Q: What does HSEsol give for HfGeO4 (space group I4_1/a)?
A: The effective isotropic shear modulus μ is 111 GPa, the polycrystalline Young's modulus E is 290 GPa, the Poisson's ratio of a randomly oriented polycrystal is 0.310, the elastic stiffness constant C11 is 465 GPa, the elastic stiffness constant C12 is 194 GPa and the elastic stiffness constant C13 is 153 GPa.

Task: estimate the optB86b-vdW result for monoclinic Cu2GeS3 (space group Cc).
Answer: effective isotropic shear modulus μ 32.6 GPa, polycrystalline Young's modulus E 85.7 GPa, Poisson's ratio of a randomly oriented polycrystal 0.316, elastic stiffness constant C11 134 GPa, elastic stiffness constant C12 54.5 GPa and elastic stiffness constant C13 46.9 GPa

Task: estimate the DFT (PBEsol) result for skutterudite CoAs3.
Answer: effective isotropic shear modulus μ 91.7 GPa, polycrystalline Young's modulus E 223 GPa, Poisson's ratio of a randomly oriented polycrystal 0.215, elastic stiffness constant C11 272 GPa, elastic stiffness constant C12 58.9 GPa and elastic stiffness constant C13 58.9 GPa

Task: estimate the MS2 result for Cr2GeC MAX phase (space group P63/mmc).
Answer: effective isotropic shear modulus μ 95.5 GPa, polycrystalline Young's modulus E 241 GPa, Poisson's ratio of a randomly oriented polycrystal 0.261, elastic stiffness constant C11 276 GPa, elastic stiffness constant C12 115 GPa and elastic stiffness constant C13 108 GPa
Experiment gives it a shear modulus of 80 GPa (211 MAX phase), a Young's modulus of 208 GPa (211 MAX phase) and a Poisson's ratio of 0.29 (ultrasound).

Task: estimate the HSEsol result for V2GeC MAX phase.
Answer: effective isotropic shear modulus μ 126 GPa, polycrystalline Young's modulus E 320 GPa, Poisson's ratio of a randomly oriented polycrystal 0.268, elastic stiffness constant C11 342 GPa, elastic stiffness constant C12 153 GPa and elastic stiffness constant C13 179 GPa

Q: What does DFT (PBE) give for B1 SrO?
A: The effective isotropic shear modulus μ is 55.3 GPa, the polycrystalline Young's modulus E is 136 GPa, the Poisson's ratio of a randomly oriented polycrystal is 0.232, the elastic stiffness constant C11 is 160 GPa, the elastic stiffness constant C12 is 46.9 GPa and the elastic stiffness constant C13 is 46.9 GPa.
Experimentally, it has a shear modulus of 58.1 GPa (298 K), a Young's modulus of 142.3 GPa (300 K, Hill average of single-crystal elastic constants), a Poisson's ratio of 0.235 (isotropic average of measured elastic constants), a C11 of 173 GPa (NaCl type, single crystal, 298 K, adiabatic) and a C12 of 45 GPa (NaCl type, single crystal, 298 K).

Q: What does MS2 give for Ti2InC (space group P6_3/mmc)?
A: The effective isotropic shear modulus μ is 108 GPa, the polycrystalline Young's modulus E is 258 GPa, the Poisson's ratio of a randomly oriented polycrystal is 0.196, the elastic stiffness constant C11 is 310 GPa, the elastic stiffness constant C12 is 71.5 GPa and the elastic stiffness constant C13 is 60.9 GPa.

Q: What does vdW-DF3-opt2 give for α-Ti2O3?
A: The effective isotropic shear modulus μ is 88.9 GPa, the polycrystalline Young's modulus E is 236 GPa, the Poisson's ratio of a randomly oriented polycrystal is 0.326, the elastic stiffness constant C11 is 347 GPa, the elastic stiffness constant C12 is 172 GPa and the elastic stiffness constant C13 is 171 GPa.
As measured, Ti2O3 (R-3c) has a shear modulus of 93.92 GPa (α-Al2O3 type, 300 K, Hill average of single-crystal constants, ultrasonic pulse) and a Poisson's ratio of 0.302 (α-Al2O3 type, 296 K, Hill average of single-crystal constants, ultrasonic pulse).